First-principles data

| compound | space group | case | theory | remark | result | experiment |
|---|---|---|---|---|---|---|
| MgScZr2 | P4mm | - | DFT (r2SCAN) | - | ρ(300 K) 108.8 μΩ cm | - |
| Ga$_2$MgN$_4$Pb | I$\bar{4}$2m, No. 121 | - | DFT (LDA) | - | reciprocal of the direction-averaged inverse hole effective mass 0.262 m₀ | - |
| Sb4SSeTe4 | Cm | - | mTASK | - | reciprocal of the direction-averaged inverse hole effective mass 0.243 m₀ | - |
| AgSSb | C2/m, No. 12 | at 6 GPa | DFT (PBEsol) | - | volume 20.4 Å^3/atom | - |
| Cu$_2$I$_4$Zn | I$\bar{4}$2m, No. 121 | - | BLYP | - | volume 35.6 Å^3/atom | - |
| NbPdZn$_2$ | P4/mmm, No. 123 | - | hybrid DFT (HSE06) | - | computed bandgap 0.00 eV | - |
| Cd$_2$CsMg$_2$P$_3$ | P4mm, No. 99 | at the lattice parameters of CsMg$_2$Cd$_2$As$_3$ | DFT (PBEsol) | - | computed bandgap 0.95 eV | - |
| AlCNSi | P3m1, No. 156 | - | DFT (r2SCAN) | without LO-TO splitting | maximum zone-center phonon frequency (no LO-TO splitting) 802 cm-1 | - |
| Cu$_2$HgTe$_4$Ti | I$\bar{4}$2m, No. 121 | - | DFT (r2SCAN) | - | volume 28.9 Å^3/atom | - |
| Al$_2$Cu$_2$HfPd$_2$Ti | P$\bar{4}$m2, No. 115 | - | SCAN | - | formation enthalpy -0.69 eV/atom | - |
| Al$_8$LaZr$_3$ | P3m1, No. 156 | - | DFT (PBEsol) | - | elastic stiffness constant C$_{33}$ 157.2 GPa; elastic stiffness constant C$_{44}$ 78.24 GPa; Poisson's ratio from the Hill-averaged bulk and shear moduli 0.200; longitudinal sound velocity v$_l$ (polycrystalline) 6.520 km/s; S-wave velocity of the polycrystalline material 3.991 km/s; Debye temperature (elastic) 495.8 K | - |
| Ag$_3$Au | Pmm2, No. 25 | - | DFT (PBEsol) | - | density of states N(E) averaged over approximately E$_F$ ± 0.2 eV 0.253 states/eV per atom; average Fermi velocity 11.36 10⁵ m/s; isotropically averaged Drude plasma energy 8.177 eV; directionally averaged resistivity–mean free path product 9.290 10⁻¹⁶ Ω m² | - |
| B8 aluminium arsenide | - | - | DFT (r2SCAN) | - | density of states N(E) averaged over approximately E$_F$ ± 0.2 eV 0.154 states/eV per atom; average Fermi velocity 7.164 10⁵ m/s; energy difference ΔE with respect to the zincblende phase 318.4 meV per atom | - |
| cinnabar cadmium(II) telluride | P3$_1$21, No. 152 | (10$\bar{1}$0) biaxial strain, ε = -1.2% | DFT (r2SCAN) | - | volume 31.1 Å^3/atom | unstrained CdTe (F-43m): volume 34.01 Å³/atom (diffraction) |
| Ta2Sn2S7Se | P3m1 | - | optB86b-vdW | doubtful: it includes the strain energy of another functional's geometry | formation enthalpy -0.78 eV/atom | - |
| Ba3CaSe4 | P4/mmm | -4.5% uniaxial strain along [110], other dimensions held | DFT (PBEsol) | - | lowest zone-centre optic mode frequency (negative when imaginary) 35.84 cm-1; ε$_∞$ (isotropic average) 5.770; isotropically averaged refractive index n(λ → ∞) 2.402 | - |
| NiAs-type TiSe | P63/mmc | +1% biaxial strain in the (11-20) plane | HISS | doubtful | average Fermi velocity 3.421 10⁵ m/s | - |
| TaNbAl4 | F-43m | - | OFR2 | - | volume 15.5 Å^3/atom | - |
| InGaAlVAs4 | Pm | +2.4% uniaxial strain along [100] | hybrid DFT (HSE06) | - | largest single-site spin moment (m$_{max}$) 1.989 Bohr magnetons; energy relative to the unstrained structure 3.721 meV per atom; uniaxial tensile stress (negative in compression) 2.050 GPa | - |
| Te$_4$TiZr | P2/m, No. 10 | +2.4% biaxial strain parallel to (100), zero out-of-plane strain | HSE06+D3(BJ) | - | lowest zone-centre optic mode frequency (negative when imaginary) 64.25 cm-1 | - |
| Ag$_2$BaPt$_3$ | P6/mmm, No. 191 | - | HSEsol | without LO-TO splitting | maximum zone-center phonon frequency (no LO-TO splitting) 214 cm-1 | - |
| rocksalt magnesium selenide | - | at 3 GPa | hybrid DFT (HSE06) | - | computed lowest direct band-gap energy E$_{dir}$ 3.870 eV | MgSe (zinc blende, F-43m) at ambient pressure: band gap 4.05 eV (300 K) |
| BeCdS$_3$Zn | Cm, No. 8 | - | DFT (r2SCAN) | - | volumetric mass density 4.055 g cm⁻³; avg. NN distance r$_{NN}$ 2.224 Å; a-axis lattice constant 12.59 Å; lattice parameter b 3.747 Å; c-axis length 5.445 Å; lattice parameter β (conventional cell) 115.6 degrees | - |
| CdMgSb$_4$Sn$_2$ | I$\bar{4}$, No. 82 | - | SevenNet-l3i5 (machine-learned potential) | - | volume 36.1 Å^3/atom | - |